Calculated properties

Compound & Space group & Case & Theory & Result \\
\hline
CdNa$_2$Se$_2$ & I$\bar{4}$2d, no. 122 & - & r2SCAN+rVV10 & average volume per atom 25 Å^3/atom \\
CoCO$_3$ & R$\bar{3}$c, no. 167 & - & r2SCAN+U & magnetic moment 0.0 μB/atom \\
BaFeS$_2$O$_8$ & R$\bar{3}$, no. 148 & - & r2SCAN+U & average volume per atom 13 Å^3/atom \\
CdXe$_2$Br$_2$ & P$\bar{3}$m1, no. 164 & - & r2SCAN+D4 & formation energy -0.7 eV atom⁻¹ \\
MgBi$_2$Se$_2$S$_2$ & R$\bar{3}$m, no. 166 & - & HSE06+D3 & magnetic moment 0.0 μB/atom \\
Li3NdBi2 & P-3m1 & - & the Hubbard-I limit (on PBEsol, with multiplets scaled to measurement) & f-ion oxidation state (Hubbard-I) 3; Hubbard-I excitation energy for fⁿ → fⁿ⁺¹ + valence-band hole 1.9 eV \\
Br2O3 & P1 & compare: elements & DFT-PBE & PBE-optimized volume 25.17 Å^3/atom; GGA-PBE formation energy E$_{form}$ 0.244 eV atom⁻¹ \\
Sm$_2$GeMoO$_8$ & I$\bar{4}$m2, no. 119 & - & a learned potential, at 300 K with vibrations, on a structure that the potential relaxed and DFT didn't & volume at 300 K from a machine-learned potential including vibrational effects 14.36 Å^3/atom \\